Q: What does PBE+D3 give for AgCuCl₂ in P4̄m2 (remark: doubtful: it relaxed to a cell whose proportions differ from the given one's by over 8%)?
A: The hole eff. mass (directional harmonic avg.) is 2.253 m_0.

Q: What does PBEsol give for Ta₃AlC₂ in P6₃/mmc (+1% [0001] uniaxial strain)?
A: The DOS within ~0.4 eV of EF is 0.191 states/eV per atom, the energy difference ΔE with respect to the unstrained lattice is 1.129 meV atom⁻¹ and the uniaxial stress (tension positive) is 3.236 GPa.

Task: estimate the r2SCAN result for Ag₂TaNbO₆ in R3 (+0.8% (112̄0) biaxial strain).
Answer: lattice strain Δd/d0 of the (112̄0) planes -0.802 %

Task: estimate the PBEsol result for MgCdS₂ in R3m (+1% (0001) biaxial strain).
Answer: hole eff. mass (directional harmonic avg.) 0.454 m_0, energy difference ΔE with respect to the unstrained lattice 1.306 meV atom⁻¹ and average in-plane normal stress (+ tensile, − compressive) 0.999 GPa

Q: What does vdW-DF give for WMo₃S₃Te₅ in Pm (external pressure of 4 GPa) (remark: doubtful)?
A: The electron band mass is 0.76 m_0.

Q: What does rVV10 give for WSn3Te8 in P-6m2 (on the lattice of WMo3Te8) (remark: doubtful: differences from other cells or methods may come from unequal k-meshes, smearings or other settings)?
A: The Voigt–Reuss–Hill shear modulus is 10.62 GPa, the Hill Young's modulus EH is 30.27 GPa, the elastic stiffness coefficient c11 is 72.92 GPa, the elastic stiffness coefficient c12 is 62.35 GPa, the elastic stiffness coefficient c13 is 59.63 GPa and the elastic stiffness coefficient c33 is 112.5 GPa.

Task: estimate the PBE result for CoCu₂In in P4/mmm.
Answer: formation enthalpy 0.11 eV atom⁻¹

In the lab, Si3N4 (P63/m) shows a volume of 10.42 Å³/atom (diffraction).
Task: estimate the r2SCAN result for gamma-Si₃N₄ in Fd3̄m.
Answer: volume 8.3 Å³/atom

Task: estimate the MACE-MPA-0 (machine-learned potential) result for Fe₃CoPdNi in P4mm.
Answer: Voigt–Reuss–Hill shear modulus 57.14 GPa, Hill Young's modulus EH 152.5 GPa, elastic stiffness coefficient c11 244.3 GPa, elastic stiffness coefficient c12 59.62 GPa, elastic stiffness coefficient c13 149.2 GPa and elastic stiffness coefficient c33 198.0 GPa

As measured, unstrained NbN (δ, cubic, Fm-3m) has a band gap of 0 eV (a metal, no gap).
Task: estimate the LAK result for WC-type NbN (-4.5% (0001) biaxial strain).
Answer: calculated energy band gap 0.00 eV

Task: estimate the r2SCAN result for Ni₂Ga₂N in P4/mmm.
Answer: calculated energy band gap 0.00 eV

Task: estimate the PBE result for Mg₃SSe₂ in P3m1.
Answer: total (electronic + ionic) dielectric constant 7.1

Q: What does PBE give for marcasite-type FeSe₂ in Pnnm?
A: The lowest Γ-point phonon frequency excluding acoustic modes (imaginary reported as negative) is 143.5 cm^-1.

Q: What does WC give for CoPtPdNi in Cmmm (+1.5% [001] uniaxial strain)?
A: The net spin moment is 0.80 μ_B/atom.

When CdI2 (CdI2 type, P-3m1) is measured, the bulk modulus is 18.04 GPa (298 K, isothermal, Hill average from single-crystal constants, Brillouin scattering).
Task: estimate the rev-vdW-DF2 result for CdI₂ in R3̄m.
Answer: B0 17 GPa

Q: What does HSE06 give for Mo₂S₃Te in P3m1 (-0.5% [112̄0] uniaxial strain)?
A: The calculated direct gap Eg,dir is 1.174 eV.

Q: What does PBE give for ZnPbO₂ in P4mm?
A: The calculated energy band gap is 1.45 eV.

Task: estimate the r2SCAN result for Cd5HgS6 in Cm.
Answer: electron band mass 0.13 m_0

Task: estimate the PW91 result for TiVO₄ in Pc (+1.5% (010) biaxial strain) (remark: doubtful: the average over energy may be far from the value at the Fermi level itself, and can even change the other way).
Answer: spin polarization near EF 94.47 %

Task: estimate the CHGNet 0.3.0 (machine-learned potential) result for FePd in R3̄m (external pressure of 1.5 GPa).
Answer: relative enthalpy ΔH (vs. CsCl-type) 25.15 meV atom⁻¹

Experiment gives MoO3 (molybdite, Pnma) a formation enthalpy of -745.2 kJ/mol (298 K).
Task: estimate the PBE result for MoO3 in Pm-3m (remark: doubtful).
Answer: formation enthalpy -1.83 eV atom⁻¹

Q: What does GLLB-SC give for InAl₅Sb₆ in P31m?
A: The hole eff. mass (directional harmonic avg.) is 0.217 m_0.

Task: estimate the LDA result for a freestanding sheet of NiSBr (uniaxial Δa/a0 = +3%, with a the shortest lattice vector).
Answer: in-plane strain perpendicular to the loading direction -0.909 %

As measured, V3Sn (P63/mmc) at ambient pressure has a volume of 15.99 Å³/atom (diffraction).
Q: What does r2SCAN give for D019 V₃Sn (external pressure of 2 GPa)?
A: The volume is 15.2 Å³/atom.